Calculated properties

HSE06 run on Ca2CuAlSe4 (I-42m) finished: theoretical minimum direct band gap = 2.58 eV, theoretical fundamental gap including spin–orbit effects = 2.36 eV
HSE06 run on As2S5 (Fdd2) finished: theoretical minimum direct band gap = 3.10 eV, theoretical fundamental gap including spin–orbit effects = 2.99 eV [experimental value: As2S5 (amorphous): optical gap 2.2 eV (optical absorption edge)]
HSE06 run on stannite Cu2ZnGeSe4 finished: theoretical minimum direct band gap = 0.88 eV, mass per unit volume = 5.45 g/cc, E_compound − E_competing phases = 7 meV per atom [experimental value: density 5.5 g/cm³ (tetragonal stannite, observed); Cu2ZnGeSe4 (I-4): band gap 1.38 eV (powder, diffuse reflectance)]
HSE06 run on BaMo2O4(AsO4)2 (P21/c) finished: theoretical minimum direct band gap = 4.51 eV, theoretical fundamental gap including spin–orbit effects = 4.42 eV
HSE06 run on RhNbO4 (rhodium niobium oxide) (I41md) finished: theoretical minimum direct band gap = 2.53 eV, mass per unit volume = 6.50 g/cc, E_compound − E_competing phases = 10 meV per atom
HSE06 run on AlGeO3 (P-31m) finished: theoretical minimum direct band gap = 4.99 eV
HSE06 run on InAl2P3 (Cc) finished: theoretical minimum direct band gap = 2.50 eV
HSE06 run on chalcopyrite LiInTe2 finished: theoretical minimum direct band gap = 2.29 eV, theoretical fundamental gap including spin–orbit effects = 2.00 eV, mass per unit volume = 4.72 g/cc, E_compound − E_competing phases = -44 meV per atom [experimental value: band gap 1.5 eV (tetragonal, direct), band gap 1.46 eV (chalcopyrite), density 4.87 g/cm³ (tetragonal)]
HSE06 run on La2O(CN2)2 (C2/c) finished: theoretical minimum direct band gap = 4.77 eV, mass per unit volume = 4.97 g/cc, E_compound − E_competing phases = 19 meV per atom
HSE06 run on NaTeF5 (Pnma) finished: theoretical minimum direct band gap = 6.88 eV
HSE06 run on MgZrN2 (magnesium zirconium nitride) (I41/amd) finished: theoretical minimum direct band gap = 1.58 eV
r2SCAN run on Ga2SiTe (I-42d) finished: theoretical minimum direct band gap = 1.24 eV
r2SCAN run on ordered Mg0.75Zn0.25Se (I-42m) finished: theoretical minimum direct band gap = 2.91 eV
HSE06 run on CH2ClF (P21) finished: theoretical minimum direct band gap = 7.74 eV
HSE06 run on Li2PbO3 (C2/c) finished: theoretical minimum direct band gap = 3.16 eV, theoretical fundamental gap including spin–orbit effects = 3.16 eV, mass per unit volume = 6.91 g/cc, E_compound − E_competing phases = 10 meV per atom
HSE06 run on Nd3ScO6 (neodymium scandium oxide) (R-3) (remark: 4f levels left out) finished: theoretical minimum direct band gap = 5.88 eV
HSE06 run on RbNbO3 (rubidium niobium oxide) (P4mm) finished: theoretical minimum direct band gap = 4.07 eV, theoretical fundamental gap including spin–orbit effects = 3.07 eV
HSE06 run on monazite-type LaVO4 finished: theoretical minimum direct band gap = 5.25 eV
HSE06 run on zircon-type TaBO4 finished: theoretical minimum direct band gap = 5.25 eV
HSE06 run on La3SiN4F (Pnma) finished: theoretical minimum direct band gap = 3.14 eV
HSE06 run on ordered inverse spinel Mg2TiO4 finished: theoretical minimum direct band gap = 5.23 eV
HSE06 run on LaSb3O9 (Cmcm) finished: theoretical minimum direct band gap = 3.59 eV
rev-vdW-DF2 run on Au2O(SeO3)2 (Pba2) finished: theoretical minimum direct band gap = 1.24 eV
HSE06 run on Cu2GaAlSe4 (copper gallium aluminum selenide) (I-4) finished: theoretical minimum direct band gap = 1.78 eV
HSE06 run on Ca2B6O11 (P21/c) finished: theoretical minimum direct band gap = 7.56 eV
HSE06 run on Gd2W3O12 (gadolinium tungsten oxide) (Pbcn) finished: theoretical minimum direct band gap = 6.24 eV
HSE06 run on MgZn4S5 (I-4) finished: theoretical minimum direct band gap = 3.59 eV
HSE06 run on La2Pt2O7 (Fd-3m) finished: theoretical minimum direct band gap = 2.93 eV
HSE06 run on GeTeS (P21/c) finished: theoretical minimum direct band gap = 1.77 eV
HSE06 run on Cs2P2S6 (Immm) finished: theoretical minimum direct band gap = 2.84 eV, theoretical fundamental gap including spin–orbit effects = 2.82 eV
HSE06 run on Si2Se (Cmcm) finished: theoretical minimum direct band gap = 0.57 eV
r2SCAN+U run on Al4V2O9 (aluminum vanadium oxide) (P-3c1) finished: theoretical minimum direct band gap = 1.47 eV